First-principles data

crystal	space group	case	theory	result	expt.
cubic perovskite barium zirconium oxide	-	in the SrZrO<sub>3</sub> lattice	DFT (PBE)	G<sub>VRH</sub> 105.2 GPa; polycrystalline Young's modulus (Hill) 264.0 GPa; elastic stiffness c11 349.2 GPa; elastic stiffness c12 94.36 GPa; elastic stiffness c44 92.56 GPa	unstrained BaZrO3 (Pm-3m): Young's modulus 243 GPa; unstrained BaZrO3 (cubic perovskite, Pm-3m): shear modulus 103 GPa
CdZnHg<sub>3</sub>SeTe<sub>4</sub>	Cm, #8	-	PET-MAD-S 1.6 (machine-learned potential)	volume 32.7 Å^3/atom	-
Zr<sub>2</sub>Si<sub>3</sub>C<sub>3</sub>Sn<sub>2</sub>	R3m, #160	-	DFT (PBE)	volume 17.5 Å^3/atom	-
HfSi<sub>2</sub>O<sub>6</sub>	C222, #21	-	LAK	calculated smallest direct gap 5.273 eV	-